beta-trisilicon tetranitride [P63/m] | MN12-SX | computed minimum direct band gap: 5.970 eV; vs experimental value: Si3N4 (cubic spinel, Fd-3m): band gap 4.8 eV (powder, soft X-ray absorption and emission spectroscopy)
Pb6S3Se2Te [P3m1] | HSE06 | computed minimum direct band gap: 1.607 eV | directionally averaged hole effective mass (harmonic mean): 0.415 mₑ
silicon dioxide [C2], -2.4% biaxial strain in the (010) plane | GW (G₀W₀@HSE06) | computed minimum direct band gap: 9.347 eV; vs experimental value: unstrained SiO2 (P42/mnm): optical gap 8.75 eV (single crystal, 290 K, optical absorption threshold)
ScIn2Ga2N5 [R3m] | HSE06 | computed minimum direct band gap: 1.608 eV
GaAsS3Se [P1] | HSE06 | computed minimum direct band gap: 2.771 eV
Ca2NH [P-3m1] | HSE06 | computed minimum direct band gap: 2.750 eV
hafnium orthosilicate [F-43m] | v2-sregTM | computed minimum direct band gap: 4.798 eV
B2Al4AsSb5 [P3m1], +2.25% shear strain between [0001] and [1-100] | M06-HF | computed minimum direct band gap: 4.756 eV
GeTiO4 [Pmmm] | CAM-B3LYP | computed minimum direct band gap: 6.275 eV
NaPS [P21/m] | SCAN | computed minimum direct band gap: 0.740 eV
AuSbO4 [I-4] | WC | computed minimum direct band gap: 2.095 eV
Cd3Zn3SeTe5 [P3m1] | HSE06 | computed minimum direct band gap: 1.184 eV
Mg2Zn3SSe4 [R3m], -0.8% biaxial strain in the (10-10) plane | TASK | computed minimum direct band gap: 3.194 eV
Ga2S3 [Imm2] | B3PW91 | computed minimum direct band gap: 3.060 eV; vs experimental value: Ga2S3 (Cc): band gap 2.8 eV
ordered Zr0.75Ti0.25O2 [P-43m], -1.6% biaxial strain in the (001) plane | HSEsol | computed minimum direct band gap: 5.135 eV
CdY2SiO6 [R-3] | GW (G₀W₀@PBEsol) | computed minimum direct band gap: 5.622 eV
Al4N3P [Pm], +3% biaxial strain in the (001) plane, other dimensions held | HSE06 | computed minimum direct band gap: 1.390 eV | strain energy: 24.93 meV per atom | average in-plane stress (tensile positive): 10.10 GPa
La2HfO5 [C2/c] | HSE06 | computed minimum direct band gap: 4.903 eV
zinc blende Si0.5Ge0.5, +3.6% uniaxial strain along [001] | DD-RSH-CAM | computed minimum direct band gap: 2.042 eV
Ge5S2Se2Te [R3m] | LDA | computed minimum direct band gap: 0.336 eV
Mg8SeSTe6 [Pm], +2% uniaxial strain along [010], other dimensions held | HLE17 | computed minimum direct band gap: 3.233 eV
Na3LuCl6 [R3] | HSE06 | computed minimum direct band gap: 6.802 eV
ordered In0.25Ga0.75As [Pm], on the lattice of InGa3P4 | revPBE0 | computed minimum direct band gap: 2.133 eV; vs experimental value: In0.25Ga0.75As (alloy, F-43m): band gap 1.18 eV (film, strained on GaAs, optical measurement)
NaAlSe2 [C2/c], +1.6% biaxial strain in the (001) plane | HISS | computed minimum direct band gap: 4.066 eV
In2TeS4 [C2/m] | RS-DDH+SOC | computed minimum direct band gap: 2.102 eV
Cd2MgSTe2 [Imm2] | GW (G₀W₀@HSE06) | computed minimum direct band gap: 2.103 eV
K2AcLaSe4 [P2/m] | SOGGA | computed minimum direct band gap: 2.226 eV
Ag4In3GaO8 [P-3m1] | BLYP | computed minimum direct band gap: 1.186 eV
MgGa2GeN4 [I-42m], on the lattice of MgAl2GeN4 | PBEsol | computed minimum direct band gap: 2.400 eV
In4Ga3AlAs8 [P-4m2] | HSE06 | computed minimum direct band gap: 0.856 eV
SrPbSO6 [P312] | PBEsol+D3(BJ) | computed minimum direct band gap: 1.604 eV
double perovskite strontium aluminum niobate, +3% uniaxial strain along [111] | M08-HX | computed minimum direct band gap: 7.515 eV